## rhombohedral Br₆CdLi₂Pb in R3
r²SCAN+D3(BJ) results
remark: doubtful: it includes the strain energy of another functional's geometry
formation energy: -1.5 eV per atom

## trigonal I₆Li₂Te in P-31m
HSE06+D3 results
density: 4.613 g/cm³
mean distance to the nearest neighbour: 2.940 Å
lattice constant a: 7.283 Å
lattice constant c: 7.076 Å
mean distance from the Li site to its 6 nearest neighbours: 2.968 Å

## K4ZnSb2 in R-3m, +2% biaxial strain in the (10-10) plane, other dimensions held
PET-OMAD-S+D3(BJ) (machine-learned potential) results
remark: without LO-TO splitting
highest zone-center phonon: 285 cm⁻¹

## monoclinic BaSSe₃Sr₅Te₂ in Cm, uniaxial strain ∥ [100]: -1.6%
DFT (PBEsol) results
energy relative to the unstrained cell: 2.155 meV/atom
uniaxial stress, positive in tension: -1.369 GPa

## Na2PdS2 in Immm
CAM-B3LYP results
computed band gap: 4.4 eV

## trigonal Hf₂PtSe₄Te₂ in P3m1
DFT-LDA results
density of states within about 0.2 eV of the Fermi level: 0.189 states/eV per atom

## trigonal MgTe₆Zn₅ in P3m1, (10-10) in-plane biaxial strain of +0.8%
DFT (PBEsol) results
remark: without LO-TO splitting
highest zone-center phonon: 282 cm⁻¹

## monoclinic CFe₂Ga in C2/m
DFT (PBEsol) results
remark: not the ground state; doubtful: it relaxed to a cell whose proportions differ from the given one's by over 8%
magnetic moment: 0.4 μB per atom

## orthorhombic Ca₂CuO₃ in Immm, (100) in-plane biaxial strain of +2%
vdW-DF-cx results
lowest optical phonon at the zone centre (negative if imaginary): 149.1 cm⁻¹

## rhombohedral Al₅As₃N₂ in R3m, P = 3 GPa
r2SCAN meta-GGA results
volume: 17 Å³ per atom

## cubic Pd₃Zn in Pm-3m, (001) in-plane biaxial strain of -0.75%
HSE12 results
computed band gap: 0.0 eV

## orthorhombic CoLaO₃ in Imma
DFT (PBEsol) results
density: 7.559 g/cm³
mean distance to the nearest neighbour: 2.005 Å
lattice constant a: 5.299 Å
lattice constant b: 7.514 Å
lattice constant c: 5.425 Å
mean distance from the Co site to its 6 nearest neighbours: 1.916 Å
experimental value: CoLaO3 (R-3c): density 7280 kg/m³ (298 K, from lattice constants)

## rhombohedral La₄O₉Sr₃ in R3
HSE06 hybrid DFT results
volume: 19 Å³ per atom

## orthorhombic AlMgZr₂ in Cmmm
WC results
remark: doubtful
mean Fermi velocity: 3.130 10⁵ m/s

## Ca2MgSbAs in Cmc21
DFT (PBEsol) results
formation energy: -1.0 eV per atom

## monoclinic BiSbSe₂Te in P2₁/m
rVV10 results
remark: without LO-TO splitting
highest zone-center phonon: 170 cm⁻¹
experimental value: BiSbSe2Te (alloy, R-3m): highest zone-centre phonon 186.6 cm⁻¹ (5 K, Raman)